First-principles data

Crystal; Symmetry; Functional; Volume [Å³ per atom]; experiment
HfZr3N4; R-3m, #166; DFT (PBEsol); 12; -
YAl7N8; Cm, #8; HSE06 hybrid DFT; 11; -
full-Heusler Fe2TiSi; -; r2SCAN meta-GGA; 11; -
SnW2O8; P2/c, #13; HSE06 hybrid DFT; 12; -
Ca5Al5Bi; P-6m2, #187; r2SCAN meta-GGA; 26; -
Ba24W7SeO48; Fm-3m, #225; HSE06 hybrid DFT; 17; -
Zr3Nb2Ge3; P63/mcm; r2SCAN+rVV10; 18; -
Zr10AlSb6; P-31m, #162; r2SCAN meta-GGA; 22; -
HgZn2Te3; Imm2, #44; r2SCAN+rVV10; 30; -
Ca5Ir; Pnma, #62; r2SCAN meta-GGA; 34; -
ScGeSe3; R-3, #148; r2SCAN+rVV10; 25; -
θ-CuAl2; I4/mcm; DFT (PBEsol); 14; volume = 14.96 Å³/atom (diffraction)
La5RuSn2; Pbam, #55; r2SCAN+rVV10; 31; -
TiV3O6; R3; r2SCAN meta-GGA; 10; -
Ba4Zr3O10; I4/mmm; HSE06 hybrid DFT; 16; -
Ag2PbGeS4; Ama2, #40; HSE06 hybrid DFT; 23; -
CoPtBe2; Fm-3m, #225; r2SCAN meta-GGA; 10; -
Li3TlCl6; R3, #146; r2SCAN meta-GGA; 21; -
Rb2LiPO4; Cmc21, #36; r2SCAN meta-GGA; 16; volume = 15.45 Å³/atom (296 K, diffraction)
ZrNiSi; Pnma, #62; r2SCAN+rVV10; 15; -
HfAu2Zn; Fm-3m, #225; r2SCAN meta-GGA; 17; -
tetra-auricupride (CuAu); -; r2SCAN+rVV10; 14; volume = 14.39 Å³/atom (diffraction)
Ba2Y2O5; Pbam, #55; r2SCAN meta-GGA; 18; -
MgNi2F6; P42/mnm, #136; r2SCAN meta-GGA; 11; -